crystal	symmetry	case	functional	remark	result	experimental value
HfO2	Pca21	-	PBEsol	-	frequency of the lowest Γ-point optical mode (negative values denote imaginary frequencies) 120.0 1/cm; Tr(κ_L)/3 at 300 K 11.11 W/mK; orientation-averaged phonon thermal conductivity at 300 K for isotopically pure material 11.14 W/mK	HfO2 (monoclinic, P21/c): thermal conductivity = 1.14 W/(m K)
Ca2Cu2SiGe	P-6m2	-	HSE06	doubtful: it relaxed to a cell whose proportions differ from the given one's by over 8%	theoretical band gap E_g 0.00 eV	-
Sr2SnPbSi	Pm	on the lattice of Sr2SnSiGe	r²SCAN	-	frequency of the lowest Γ-point optical mode (negative values denote imaginary frequencies) 53.27 1/cm	-
magnetite (Fe3O4)	Fd-3m	external pressure of 10 GPa	CHGNet 0.3.0 (machine-learned potential)	-	atomic volume 10.4 Å^3/atom	Fe3O4 (Fd-3m) at ambient pressure: volume = 10.56 Å³/atom (diffraction)
Sr2Al2Si2P5N	P1	-	r²SCAN	-	average distance d_avg from P to the 2 nearest atoms 2.284 Å	-
ordered NbTe0.25S1.75	P3m1	-	rVV10	-	near-Fermi-level density of states (DOS, window half-width ≈ 0.4 eV) 0.573 states/eV per atom; Hill shear modulus 26.63 GPa; E_Hill 65.70 GPa; frequency of the highest optical mode at Γ in the computed cell 360.5 1/cm; NbTe2–NbS2 mixing energy (P-3m1 endmembers as reference) 6.712 meV/atom; VRH Poisson's ratio 0.233	-
KVBr5Cl	Imm2	-	LDA	-	enthalpy of formation -1.32 eV atom⁻¹	-
TaPt2	Immm	external pressure of 12 GPa	optB88-vdW	-	near-Fermi-level density of states (DOS, window half-width ≈ 0.2 eV) 0.516 states/eV per atom; average v_F 6.190 10⁵ m/s	-
Ag2In2Se3S	Pm	-1% uniaxial strain parallel to [010]	r²SCAN	-	near-Fermi-level density of states (DOS, window half-width ≈ 0.2 eV) 0.041 states/eV per atom; strain energy E_s 0.326 meV/atom; uniaxial stress (tension positive) -0.372 GPa	-
Zn2SiO4 phase II	-	external pressure of 9 GPa	r²SCAN	-	lattice parameter a 6.861 Å; unit-cell parameter c 6.357 Å; theoretical density 4.946 g/cm³; average nearest-neighbor distance 1.710 Å; distance from silicon to the closest atom in its first coordination shell 1.623 Å; maximum first-shell bond length around silicon 1.623 Å	Zn2SiO4 (I-42d) at ambient pressure: a = 7.007, c = 6.464 Å (diffraction structure refinement); Zn2SiO4 (willemite, R-3) at ambient pressure: density = 3.9 g/cm³
HgSc2Se4	P-42m	-	PET-OMat-S (machine-learned potential)	-	frequency of the lowest Γ-point optical mode (negative values denote imaginary frequencies) 24.97 1/cm	-
ordered PbS0.25Te0.75	C2/m	+0.75% uniaxial strain parallel to [010]	PBEsol	doubtful	ε_∞ (isotropic average) 27.07; orientationally averaged refractive index in the long-wavelength limit 5.203	-